Within GGA-PBEsol, Zr₃CN in R3̄, rhombohedral is found to have a V/N of 14.6 Å³ per atom. Within PET-OMat-S (machine-learned potential), a neutral silicon-site vacancy (site 1 of 7) in ordered Ge₀.₃Si₀.₇ in P1, triclinic (Ge-rich case, periodic cell with 30 atoms) is found to have a formation energy of 3.24 eV. Within r²SCAN, SnSi₂Ge₃ in P3m1, trigonal (remark: doubtful: the gap is so narrow that the bands may be crossed or inverted) is found to have a calculated minimum direct energy gap of 0.130 eV. The (001) surface plane of In in I4/mmm, tetragonal (thickness t = 13.6 Å) was studied in LDA, where its DOS near EF (about ±0.2 eV) equals 0.430 states/eV per atom. Within GGA-PBE, a neutral cesium-site vacancy (site 1 of 2) in ZrHfCs₄I₁₂ in R3̄m, rhombohedral (periodic cell with 36 atoms) (remark: doubtful) is found to have a total magnetization of the cell of 0.493 μ_B and a largest local magnetic moment (spin contribution) of 0.077 μ_B. orthorhombic PVO₄ in Cmcm, orthorhombic was studied in SevenNet-0 (machine-learned potential) (remark: not the ground state), where its V/N equals 11.3 Å³ per atom. In the lab, it shows a volume of 10.65 Å³/atom (diffraction). Al₂CS in R3m, rhombohedral was studied in GGA-PBE, where its E_f equals -0.47 eV atom⁻¹. Hg₂Mg₂SeTe₃ in Pm, monoclinic was studied in GGA-PBEsol, where its E_f equals -0.50 eV atom⁻¹.